Compound & Space group & Case & Functional & Remark & Result & lab value \\
\hline
rhombohedral SrMgNiGa & R3m & - & GGA-PBEsol & - & bulk modulus B 43 GPa & - \\
tetragonal Ti2Rh9Cu & P4/mmm & neutral V_Rh (site 1 of 4), relative to the pure elements, supercell of 48 atoms & r²SCAN+SOC & doubtful: it includes the strain energy of another functional's geometry & ΔE_f 2.02 eV & - \\
monoclinic MgLa2Co2(1 0 0) & C2/m & thickness t = 8.7 Å & r²SCAN & - & computed bandgap 0.00 eV & - \\
monoclinic CaMg6Cu6 & C2/m & Fe_Cu (site 2 of 2), substituted fraction x = 1/12 & optB88-vdW & - & near-Fermi-level density of states (DOS, window half-width ≈ 0.4 eV) 0.465 states/eV per atom; electron spin polarization in an energy window around E_F -11.40 %; net μ_spin per cell 2.295 Bohr magnetons; largest single-site spin moment (m_max) 2.431 Bohr magnetons & - \\
LaPTe & Pnma & (010) surface, 10.1 Å film & r²SCAN+D4 & - & specific surface energy 0.90 J/m2 & - \\
IrRh2 & - & slab cut parallel to the (001) plane, t ≈ 11 Å, outermost Ir atoms replaced with Cu & DFT-LDA & - & workfunction 4.99 eV & - \\
CsAgTeCl6 & P312 & (11-20) surface, 3.5 Å film & GGA-PBEsol & - & ⟨d_NN⟩ 2.501 Å; geometric slab thickness excluding atomic radii 2.421 Å; minimum atomic pair distance r_min 2.335 Å & - \\
fluorite-type nickel disilicide & - & Sc_Ni, substituted fraction x = 1/8 & r²SCAN+rVV10 & - & near-Fermi-level density of states (DOS, window half-width ≈ 0.4 eV) 0.303 states/eV per atom & - \\
monoclinic HfZrS2Te2 & Cm & isolated sheet, 1-layer slab & r²SCAN+D3(BJ) & - & cleavage energy 0.33 J/m2 & - \\
trigonal Rb3NaRu2O8 & P-3m1 & - & PBEsol+DMFT & - & maximum dynamically screened moment of a d shell in the paramagnetic state 1.290 Bohr magnetons; largest unscreened (instantaneous) d-shell local moment 1.965 Bohr magnetons & - \\
Heusler MnCo2Si & - & Nb_Si, substituted fraction x = 1/8 & GGA-PBEsol & - & near-Fermi-level density of states (DOS, window half-width ≈ 0.4 eV) 0.433 states/eV per atom; electron spin polarization in an energy window around E_F 43.66 %; net μ_spin per cell 40.97 Bohr magnetons; largest single-site spin moment (m_max) 3.026 Bohr magnetons & - \\
AgCuAl2Se4 & I-42m & (100) surface, 11.2 Å film & HSE & - & computed minimum vertical band gap 1.678 eV & - \\
monoclinic Cd4Sn2SeS7 & Pm & - & PET-MAD-S 1.6 (machine-learned potential) & - & E_f -0.66 eV atom⁻¹ & - \\
tetragonal MgRhCu2 & P4/mmm & neutral V_Mg, periodic cell with 32 atoms & optPBE-vdW & - & near-Fermi-level density of states (DOS, window half-width ≈ 0.4 eV) 0.581 states/eV per atom & - \\
triclinic Ga4Al4P7As & P1 & neutral V_Ga (site 3 of 4), relative to the pure elements, supercell of 32 atoms & GGA-PBEsol & - & ΔE_f 4.34 eV & - \\
L10 NiPt & - & - & PBEsol+DMFT & - & maximum dynamically screened moment of a d shell in the paramagnetic state 0.307 Bohr magnetons; largest unscreened (instantaneous) d-shell local moment 1.062 Bohr magnetons & - \\
orthorhombic UMoC2(0 0 1) & Pnma & thickness t = 16.5 Å & rVV10 & - & near-Fermi-level density of states (DOS, window half-width ≈ 0.2 eV) 1.088 states/eV per atom & - \\
monoclinic RuAsSe & P21 & - & GGA-PBEsol & - & computed largest E_g near the Fermi energy 0.806 eV; computed HOMO-LUMO gap 0.806 eV & - \\
Y3Cu2Pd2Ga4 & Cm & - & PET-MAD-S 1.6 (machine-learned potential) & - & polycrystalline transverse sound velocity 2.302 km/s; θ_D from the mean sound velocity 291.1 K & - \\
rhombohedral LaRh2CoGa4 & R-3m & neutral Rh_i, periodic cell with 32 atoms & HSE & - & near-Fermi-level density of states (DOS, window half-width ≈ 0.4 eV) 0.346 states/eV per atom & - \\
tetragonal CaNiAgGe & P4/nmm & Si_Ge, substituted fraction x = 1/8 & PET-MAD-S 1.6 (machine-learned potential) & - & ΔE_sub -0.12 eV & - \\
tetragonal CaLa4Zn5(1 1 0) & P4/mmm & thickness t = 7.8 Å & vdW-DF2 & - & workfunction 3.48 eV & - \\
AlB2-type hafnium diboride & - & - & r²SCAN & - & volume per atom 9.9 Å³ per atom & volume = 9.90 Å³/atom (diffraction) \\
hexagonal ScPtSn & P63mc & - & MACE-MPA-0 (machine-learned potential) & - & elastic stiffness c44 43.64 GPa; Poisson's ratio (Hill) 0.353; longitudinal sound velocity v_l (polycrystalline) 3.700 km/s; polycrystalline transverse sound velocity 1.764 km/s; θ_D from the mean sound velocity 214.1 K & - \\